At the GGA-PBEsol level, a substitutional Sn impurity at the In site (SnIn) in Au3AgIn (P3m1) (1-in-6 replacement) shows a near-Fermi-level density of states (DOS, window half-width ≈ 0.4 eV) of 0.329 states/eV per atom. According to GGA-PBE, GdRu2Si2 (I4/mmm) has a near-Fermi-level density of states (DOS, window half-width ≈ 0.4 eV) of 0.546 states/eV per atom, a DOS spin polarization near EF of -10.52 % and a maximum atom-resolved spin moment of 6.806 μ_B. When it is measured, the ordered moment is 6.98 μB (tetragonal ThCr2Si2-type, for Gd, 5 K, neutron powder diffraction). According to revPBE, the (11-20) surface of NiAs-type CrSb (P63/mmc) (8.0 Å film) has a near-Fermi-level density of states (DOS, window half-width ≈ 0.4 eV) of 0.572 states/eV per atom, a DOS spin polarization near EF of 42.68 % and a maximum atom-resolved spin moment of 3.732 μ_B. According to r²SCAN+rVV10, RhPd (P-6m2) has a near-Fermi-level density of states (DOS, window half-width ≈ 0.4 eV) of 1.901 states/eV per atom. At the GGA-PBE level, Pt5AgCu3Al3 (P2/m) shows a near-Fermi-level density of states (DOS, window half-width ≈ 0.4 eV) of 0.218 states/eV per atom. At the GGA-PBE level, ScNbSi4 (I4/mmm) shows a near-Fermi-level density of states (DOS, window half-width ≈ 0.4 eV) of 0.531 states/eV per atom. According to GGA-PBE, a substitutional Sb impurity at the Si site (SbSi) (site 2 of 2) in NbSiC2 (Cm) ((11-20) biaxial strain ε∥ = +1.2% (ordered-cell indexing), 25% Sb) has a near-Fermi-level density of states (DOS, window half-width ≈ 0.4 eV) of 0.323 states/eV per atom. According to LDA, Ge substituting for Al (next to 9 Al and 5 Ru) in Ru2Al3 (I4/mmm) (1 in 15) has a near-Fermi-level density of states (DOS, window half-width ≈ 0.4 eV) of 0.299 states/eV per atom.